First-principles data

Compound, Space group, Theory, Volume [Å³/atom], experiment
B1 P1, "Fmm2, orthorhombic", rev-vdW-DF2, 16.5, B1 P1 (F-43m): volume = 11.68 Å³/atom (diffraction)
Mo3 N4 Nb1, "P4/mmm, tetragonal", DFT-r2SCAN, 10.3, -